{"compound": "CaAgSn", "space_group": "Pnma", "method": "r2SCAN meta-GGA", "density [g/cm³]": 6.00, "energy above competing phases [meV/atom]": 24, "cohesive energy [eV/atom]": 3.28, "states at Fermi level [per eV per atom]": 0.42}
{"compound": "ordered Ba0.5Sr0.5TiO3", "space_group": "I4mm", "method": "HSE06 hybrid DFT", "remark": "without LO-TO splitting", "top optical phonon [cm-1]": 826}
{"compound": "double perovskite strontium copper tellurate", "method": "r2SCAN+U with independent particles and r2SCAN+U's gap, at long wavelengths", "long-wave birefringence by independent particles": 0.085, "long-wave refractive index by independent particles": 2.09}
{"compound": "CsNaHfTe3", "space_group": "C2/c", "method": "r2SCAN meta-GGA", "net moment [μB/atom]": 0.00}
{"compound": "SmGaO3", "space_group": "Pnma", "method": "r2SCAN meta-GGA", "volume [Å³/atom]": 11.3}
{"compound": "Ho2AgO4", "space_group": "Cmce", "method": "r2SCAN meta-GGA", "remark": "4f moments left out", "largest atomic moment [μB]": 0.20, "magnetisation [T]": 0.00, "lead of parallel spins over the best other order [meV per magnetic atom]": -12}
{"compound": "half-Heusler MgCuBi", "method": "DFT (PBEsol)", "volume [Å³/atom]": 21.2}
{"compound": "PrRe2Si2", "space_group": "Imma", "method": "linear response in r2SCAN", "electron-phonon coupling λ in r2SCAN": 0.28}
{"compound": "Sc3NbO", "space_group": "Pm-3m", "method": "r2SCAN meta-GGA", "mean ε2 of the transitions between bands from 800 to 2500 nm": 26.3, "mean absorption of a small sphere in water from 700 to 1350 nm [μm² per μm³]": 6.4, "mean absorption of a small sphere in water from 400 to 700 nm [μm² per μm³]": 17.5}
{"compound": "SrAs2S4", "space_group": "P1", "method": "HSE06 hybrid DFT", "calculated least direct gap [eV]": 2.19, "calculated band gap with spin-orbit coupling [eV]": 2.07}
{"compound": "ZrTa2C3", "space_group": "Immm", "system": "(103) face", "method": "r2SCAN meta-GGA", "surface energy [J/m2]": 1.72}
{"compound": "BaSi6ON8", "space_group": "Imm2", "method": "HSE06 hybrid DFT", "calculated band gap [eV]": 5.62}
{"compound": "copper thiophosphate", "space_group": "Pmn21", "method": "r2SCAN+rVV10", "largest acousto-optic figure of merit for longitudinal sound [10⁻¹⁵ s³/kg]": 7.96, "largest Brillouin figure n⁷p²/ρv [10⁻⁹ m² s/kg]": 607, "change of the mean refractive index with pressure [10⁻³ per GPa]": 1.95, "largest stress-optic coefficient [per TPa]": 31.69}
{"compound": "scandium digermanide", "space_group": "Cmcm", "system": "no spin", "method": "r2SCAN meta-GGA", "energy of formation [eV/atom]": -0.57}
{"compound": "SiTeS", "space_group": "P-1", "system": "temperature: 600, bands: hse06, carriers: electrons, doping: 19", "method": "perturbation theory (r2SCAN)", "electronic permittivity, as AMSET was given it": 5.6}
{"compound": "V2WO6", "space_group": "P42/mnm", "method": "r2SCAN+U", "largest atomic moment [μB]": 1.51, "magnetisation [T]": 0.00, "lead of parallel spins over the best other order [meV per magnetic atom]": -20, "observed": "ordered moment = 0.9 μB (for V, neutron powder diffraction)"}